formula & symmetry & case & functional & remark & electron affinity (EA) [eV] & experimental value \\
\hline
PbS$_4$W(001) surface & I4$_1$/a, no. 88 & 3.9 Å thick film & GGA-PBEsol & - & 4.89 & - \\
C & - & O substitutional in a sheet, 1 out of 32 & r2SCAN+D3(BJ) & - & 3.49 & - \\
sphalerite TeZn(110) surface & - & 4.3 Å thick film & RPBE & - & 2.61 & TeZn (cubic, F-43m): electron affinity 3.5 eV \\
HfS$_3$SeSn & Cm, no. 8 & nanosheet, number of layers: 2 & vdW-DF-cx & doubtful & 6.21 & - \\
Li$_3$O$_4$Sb(100) surface & I4/mmm, no. 139 & 8.3 Å thick film & DFT-LDA & - & 4.37 & - \\
zinc-blende SeZn(110) surface & - & 8.0 Å thick film & GGA-PBEsol & - & 3.79 & electron affinity 4.12 eV ((110) face, photoemission ionisation energy minus band gap) \\
Cs$_2$I$_6$Sn double perovskite(111) surface & - & 13.9 Å thick film & revPBE+D3(BJ) & - & 5.21 & - \\
BInP$_2$(11$\bar{2}$0) surface & R3m, no. 160 & 7.3 Å thick film & r2SCAN+rVV10 & - & 4.41 & - \\